Simulation summary

r2SCAN meta-GGA predicts that Be2Fe5P (space group Ima2) has a largest atomic moment of 2.60 μB, a magnetisation of 1.63 T, a size of the spin polarisation at Fermi level of 34 % and a lead of parallel spins over the best other order of 82 meV per magnetic atom. r2SCAN+rVV10 predicts that CuBa2O2Cl2 (space group P21/m) has a largest atomic moment of 0.49 μB, a magnetisation of 0.00 T and a lead of parallel spins over the best other order of -88 meV per magnetic atom. GGA-PBE predicts that Eu3SeF4 (space group R-3m) has a largest atomic moment of 6.73 μB, a magnetisation of 1.54 T, a size of the spin polarisation at Fermi level of 99 % and a lead of parallel spins over the best other order of 1 meV per magnetic atom. r2SCAN meta-GGA predicts that Mn2SiO5 (space group C2/c) has a largest atomic moment of 3.23 μB, a magnetisation of 0.00 T and a lead of parallel spins over the best other order of -78 meV per magnetic atom. r2SCAN+U gives VTcCl6 (space group R3) a largest atomic moment of 2.35 μB, a magnetisation of 0.00 T and a lead of parallel spins over the best other order of -52 meV per magnetic atom. r2SCAN meta-GGA predicts that IrCo3Mn2Si2 (space group P-4m2) has a largest atomic moment of 3.24 μB, a magnetisation of 1.25 T, a size of the spin polarisation at Fermi level of 100 % and a lead of parallel spins over the best other order of 91.3 meV per magnetic atom. r2SCAN+U predicts that MnAg2I4 (space group I-42m) has a largest atomic moment of 4.54 μB, a magnetisation of 0.00 T and a lead of parallel spins over the best other order of -1 meV per magnetic atom. r2SCAN+U+rVV10 gives Rb4Cr3Cl10 (space group P-1) a largest atomic moment of 3.43 μB, a magnetisation of 0.00 T and a lead of parallel spins over the best other order of -3 meV per magnetic atom. r2SCAN+rVV10 predicts that copper(II) chloride (space group C2/c) has a largest atomic moment of 0.58 μB, a magnetisation of 0.00 T and a lead of parallel spins over the best other order of -2 meV per magnetic atom. Experimentally, CuCl2 (C2/m) has an ordered moment of 0.5 μB (for Cu, at 2 K, by neutron diffraction, on a powder). r2SCAN+U gives Cr2O3(SO4)2 (space group P-1) a largest atomic moment of 0.78 μB, a magnetisation of 0.00 T and a lead of parallel spins over the best other order of -60 meV per magnetic atom. r2SCAN meta-GGA gives Al3Co8Nb4Si (space group Pm-3m) a largest atomic moment of 1.26 μB, a magnetisation of 0.51 T, a size of the spin polarisation at Fermi level of 99 % and a lead of parallel spins over the best other order of 161 meV per magnetic atom. r2SCAN meta-GGA predicts that OsBa2NaO6 (space group Fm-3m) has a largest atomic moment of 0.44 μB, a magnetisation of 0.08 T and a size of the spin polarisation at Fermi level of 97 %. In experiments on it, the saturation moment per atom is 0.02 μB (magnetization). r2SCAN+U predicts that Fe4Na5O9 (space group C2/m) has a largest atomic moment of 3.98 μB, a magnetisation of 0.06 T, a size of the spin polarisation at Fermi level of 100 % and a lead of parallel spins over the best other order of -26.3 meV per magnetic atom. r2SCAN meta-GGA gives Fe2Ni3GeO8 (space group R3m) a largest atomic moment of 3.80 μB, a magnetisation of 0.50 T and a lead of parallel spins over the best other order of -183 meV per magnetic atom. r2SCAN+rVV10 predicts that TaOsK2O6 (space group R-3m) has a largest atomic moment of 0.98 μB, a magnetisation of 0.00 T and a lead of parallel spins over the best other order of -222 meV per magnetic atom. r2SCAN+U gives La2MgVO6 (space group P21/c) a largest atomic moment of 0.76 μB, a magnetisation of 0.00 T and a lead of parallel spins over the best other order of -30 meV per magnetic atom. r2SCAN+U gives Co2O5P (space group P-1) a largest atomic moment of 2.94 μB, a magnetisation of 0.14 T and a lead of parallel spins over the best other order of -36 meV per magnetic atom. r2SCAN meta-GGA gives NpCm2O5 (space group R-3m) a largest atomic moment of 6.32 μB, a magnetisation of 0.00 T and a lead of parallel spins over the best other order of -16 meV per magnetic atom. r2SCAN+U gives TlBiFeO3Cl (space group P4/nmm) a largest atomic moment of 3.66 μB, a magnetisation of 0.00 T and a lead of parallel spins over the best other order of -100 meV per magnetic atom. r2SCAN+U+rVV10 predicts that FeZnOCl3 (space group Pmm2) has a largest atomic moment of 3.85 μB, a magnetisation of 0.00 T and a lead of parallel spins over the best other order of -133 meV per magnetic atom. r2SCAN meta-GGA gives CoMnO3 (space group R-3) a largest atomic moment of 2.47 μB, a magnetisation of 0.00 T and a lead of parallel spins over the best other order of -110 meV per magnetic atom. In experiments on it, the saturation magnetisation is 0.161 T (ilmenite, 298 K). r2SCAN meta-GGA gives Mn4FeCoGe4 (space group Pmm2) a largest atomic moment of 3.54 μB, a magnetisation of 1.29 T, a size of the spin polarisation at Fermi level of 8 % and a lead of parallel spins over the best other order of 9.2 meV per magnetic atom. r2SCAN+rVV10 predicts that Cd2Mn2CsAs3 (space group P63/mmc) has a largest atomic moment of 4.12 μB, a magnetisation of 0.00 T and a lead of parallel spins over the best other order of -194.3 meV per magnetic atom. r2SCAN+U predicts that Os2FeO6 (space group C2) has a largest atomic moment of 3.62 μB, a magnetisation of 0.50 T, a size of the spin polarisation at Fermi level of 14 % and a lead of parallel spins over the best other order of 27.6 meV per magnetic atom.